DFT results

Crystal & Space group & Theory & Remark & Average volume per atom [Å^3/atom] & measured \\
\hline
ordered Ba$_{0.75}$Sr$_{0.25}$ & C2/m & PBEsol & doubtful: it relaxed to a cell whose proportions differ from the given one's by over 8% & 57.3 & - \\
NaCu4SeS3 & P3m1 & PET-OMat-S (machine-learned potential) & - & 17.7 & - \\
Cu$_{2}$AgCd$_{3}$Mg$_{2}$ & C222 & SevenNet-l3i5 (machine-learned potential) & - & 17.9 & - \\
Al$_{5}$AgNi$_{4}$ & P4/mmm & r2SCAN+rVV10 & - & 12.5 & - \\
ZrSnBr$_{6}$ & R$\bar{3}$ & HSE06 & - & 33.7 & - \\
MgBa$_{2}$H$_{6}$ & P$\bar{3}$m1 & r2SCAN+D3(BJ) & - & 13.8 & - \\
YMg$_{4}$Ca$_{5}$ & P4/mmm & r²SCAN & - & 32.7 & - \\
Li2TeS3 & P21/c & PBEsol & - & 19.4 & - \\
CsClF2 & C2/m & HSE06 & - & 30.3 & - \\
MoZrTi$_{2}$SeS$_{7}$ & Cm & r2SCAN+rVV10 & - & 20.4 & - \\
Cs2RbAg3As2 & R-3m & OFR2 & - & 31.5 & - \\
CrTa$_{2}$ & I4/mmm & MACE-MPA-0 (machine-learned potential) & - & 16.0 & - \\
PdSr$_{2}$Ba$_{6}$ & Fm$\bar{3}$m & r²SCAN & - & 58.8 & - \\
LiPoO2Br & P21/m & PET-MAD-S 1.6 (machine-learned potential) & - & 18.7 & - \\
Bi$_{2}$YLa$_{5}$Te$_{4}$ & C2 & PBEsol & - & 32.7 & - \\
Al$_{5}$N$_{3}$As$_{2}$ & C2 & PBEsol & - & 14.3 & - \\
Pb$_{7}$S$_{3}$Se$_{4}$ & C2/m & HSE06 & - & 28.2 & - \\
Al$_{4}$Ni$_{2}$CoMn & P4/mmm & MACE-MPA-0 (machine-learned potential) & - & 12.1 & - \\
Ga$_{4}$Ru$_{3}$FeIn$_{4}$ & Imm2 & PBEsol & - & 16.3 & - \\
Al$_{2}$CuAgS$_{4}$ & I$\bar{4}$2m & r2SCAN+D3(BJ)-ATM & - & 19.5 & - \\
MoTi$_{3}$ & Fm$\bar{3}$m & EAM (force field) & - & 17.2 & - \\
ordered Al$_{0.25}$Ga$_{0.75}$Te$_{0.25}$S$_{0.5}$Se$_{0.25}$ & Cm & rev-vdW-DF2 & - & 24.8 & - \\
CoIr$_{4}$ & I4/m & r²SCAN & - & 13.7 & - \\
Ir$_{3}$ZrMg$_{2}$ & Cmmm & r²SCAN & - & 15.7 & - \\
Pd6InSn & P-6m2 & MACE-MPA-0 (machine-learned potential) & - & 16.6 & - \\
Ba2Sc2Au2Te3Se3 & Pm & PBEsol & - & 27.6 & - \\
ZnAuLaCa & F$\bar{4}$3m & r²SCAN & - & 25.3 & - \\
ordered AgSnSi$_{0.5}$Ge$_{0.5}$Se$_{4}$ & C2 & r²SCAN & - & 29.5 & - \\
Ga$_{2}$Se$_{3}$ & I4$_{1}$md & PBEsol & - & 27.7 & Ga2Se3 (Cc): volume 24.56 Å³/atom (diffraction) \\
Tl$_{3}$PO$_{4}$ & P6$_{3}$ & MACE-MPA-0 (machine-learned potential) & - & 22.4 & - \\
alpha-GaBr$_{2}$ & Pnna & SevenNet-0 (machine-learned potential) & - & 36.8 & - \\
Ta$_{2}$CSe$_{2}$ & C2/m & rVV10 & - & 17.9 & - \\